First-principles data

compound, space group, case, method, remark, result, experiment
V3Ca2O8, No. 12, -, DFT (PBEsol), -, average DOS within approximately ±0.4 eV of the Fermi level 0.397 states/eV per atom; spin polarization ratio near the Fermi energy 47.76 %; maximum spin magnetic moment on a single atom 0.674 μB, -
Cu3CdTi8, No. 12, "under uniaxial strain of +2.4% in the [001] direction, other dimensions fixed", vdW-DF-cx, -, average DOS within approximately ±0.4 eV of the Fermi level 0.930 states/eV per atom, -
Ni3PdCo3Fe7, No. 99, +5.4% shear deformation between [001] and [100], BEEF-vdW, -, average DOS within approximately ±0.4 eV of the Fermi level 0.901 states/eV per atom; spin polarization ratio near the Fermi energy -59.70 %; maximum spin magnetic moment on a single atom 2.764 μB, -
InRhFeHf, No. 111, -, LAK, -, average DOS within approximately ±0.4 eV of the Fermi level 0.182 states/eV per atom, -
Sr6TaO8, Fm-3m, -3% biaxial strain in the (001) plane, revTPSS, -, average DOS within approximately ±0.4 eV of the Fermi level 0.310 states/eV per atom, -
TaB2F8, No. 12, -, DFT-LDA, -, average DOS within approximately ±0.4 eV of the Fermi level 0.601 states/eV per atom, -
Fe3CuPtNi7, Pmmm, -, BEEF-vdW, -, average DOS within approximately ±0.4 eV of the Fermi level 0.930 states/eV per atom; spin polarization ratio near the Fermi energy -64.16 %; maximum spin magnetic moment on a single atom 2.995 μB, -
Ni2Co2RuSi10, No. 160, -, WC, -, average DOS within approximately ±0.4 eV of the Fermi level 0.279 states/eV per atom, -
skutterudite Os4LaAs12, -, "under uniaxial strain of -2.4% in the [111] direction, other dimensions fixed", optB88-vdW, -, average DOS within approximately ±0.4 eV of the Fermi level 0.557 states/eV per atom, -
CdAl5Fe, No. 40, -, SCAN, -, average DOS within approximately ±0.4 eV of the Fermi level 0.322 states/eV per atom, -
dichromium boride, No. 70, +2.4% biaxial strain parallel to (001), HSEsol, -, average DOS within approximately ±0.4 eV of the Fermi level 0.499 states/eV per atom, -
Al8Cu2Ni3Rh3, No. 123, -, WC, -, average DOS within approximately ±0.4 eV of the Fermi level 0.383 states/eV per atom, -
CMn2, No. 12, moments aligned ↑↑↓↓, AM05, -, average DOS within approximately ±0.4 eV of the Fermi level 0.953 states/eV per atom; maximum spin magnetic moment on a single atom 1.401 μB, -
Al8Ru2Ni3Rh3, No. 123, "P4/mmm chemical order, 50% hetero-pairs", HSE06 hybrid DFT, -, average DOS within approximately ±0.4 eV of the Fermi level 0.242 states/eV per atom, -
Ru2FeNb3Ti6, No. 65, [100] axis strained uniaxially by -3%, HSE06 hybrid DFT, -, average DOS within approximately ±0.4 eV of the Fermi level 0.555 states/eV per atom; strain energy 6.040 meV per atom; σ_uniaxial (tensile > 0) -4.592 GPa, -
La2FePdGe4, Amm2, spins ferromagnetic, SOGGA, -, average DOS within approximately ±0.4 eV of the Fermi level 0.738 states/eV per atom; spin polarization ratio near the Fermi energy -32.33 %; maximum spin magnetic moment on a single atom 1.547 μB, -
PtTaTe5, No. 63, -3% biaxial strain parallel to (010), DFT-LDA, -, average DOS within approximately ±0.4 eV of the Fermi level 0.294 states/eV per atom, -
In2Ga5N5Sb2, R3m, -, r2SCAN meta-GGA, -, average DOS within approximately ±0.4 eV of the Fermi level 0.164 states/eV per atom, -
Mn3P, No. 82, -, r2SCAN meta-GGA, -, average DOS within approximately ±0.4 eV of the Fermi level 0.582 states/eV per atom; spin polarization ratio near the Fermi energy -19.60 %; maximum spin magnetic moment on a single atom 3.426 μB, -
AlAg6Co, No. 123, -, r2SCAN meta-GGA, -, average DOS within approximately ±0.4 eV of the Fermi level 0.326 states/eV per atom; maximum spin magnetic moment on a single atom 1.989 μB, -
Fe2O3, Ia-3, -, OFR2, -, average DOS within approximately ±0.4 eV of the Fermi level 0.815 states/eV per atom; spin polarization ratio near the Fermi energy -45.27 %; maximum spin magnetic moment on a single atom 3.904 μB, "ordered moment 3.65 μB (for Fe, 10 K, neutron powder diffraction)"
Bi2In6Ti15As, No. 69, -, HSE06 hybrid DFT, -, average DOS within approximately ±0.4 eV of the Fermi level 0.507 states/eV per atom, -
Re2Sn2Se5Te3, No. 156, under 2 GPa, r2SCAN meta-GGA, "doubtful: the average over energy may be far from the value at the Fermi level itself, and can even change the other way", average DOS within approximately ±0.4 eV of the Fermi level 0.525 states/eV per atom, -
thortveitite-type copper pyroarsenate, -, [001] axis strained uniaxially by -1.6%, DFT-LDA, "doubtful: the run may have ended in a false, metastable or unconverged electronic or spin state", average DOS within approximately ±0.4 eV of the Fermi level 0.395 states/eV per atom; maximum spin magnetic moment on a single atom 0.001 μB, -
Sn6Ru5Co, No. 12, -, r2SCAN meta-GGA, -, average DOS within approximately ±0.4 eV of the Fermi level 0.634 states/eV per atom; spin polarization ratio near the Fermi energy -33.34 %; maximum spin magnetic moment on a single atom 1.912 μB, -
CoRu8Nb2Ta, No. 8, -1% biaxial strain parallel to (001), DFT (PBEsol), -, average DOS within approximately ±0.4 eV of the Fermi level 1.103 states/eV per atom; strain energy 5.627 meV per atom; mean biaxial stress (tension positive) -6.348 GPa, -
Al12W2NbTi, No. 47, [100] axis strained uniaxially by +0.5%, HSE03, -, average DOS within approximately ±0.4 eV of the Fermi level 0.272 states/eV per atom, -
Hf2S3Te, No. 12, [010] axis strained uniaxially by -1%, rev-vdW-DF2, -, average DOS within approximately ±0.4 eV of the Fermi level 0.181 states/eV per atom; strain energy 0.891 meV per atom; σ_uniaxial (tensile > 0) -0.893 GPa, -
Pt2Ag6Mn, No. 71, nonmagnetic calculation, DFT (PBEsol), -, average DOS within approximately ±0.4 eV of the Fermi level 1.198 states/eV per atom; energy relative to the FM-initialized state 2188 meV per Mn atom, -
Hf5S6Te4, No. 156, "+2.25% biaxial strain in (0001), no Poisson relaxation", rev-vdW-DF2, -, average DOS within approximately ±0.4 eV of the Fermi level 0.265 states/eV per atom; strain energy 8.950 meV per atom; mean biaxial stress (tension positive) 2.637 GPa, -
AlFe4VSi2, No. 160, "R3m chemical order, 25% hetero-pairs", DFT (PBEsol), -, average DOS within approximately ±0.4 eV of the Fermi level 0.493 states/eV per atom; total energy minus that of the R-3m configuration in which 100% of pairs are unlike 76.19 meV per atom, -
Fe3Si4, No. 12, nonmagnetic calculation, r2SCAN meta-GGA, -, average DOS within approximately ±0.4 eV of the Fermi level 0.803 states/eV per atom, -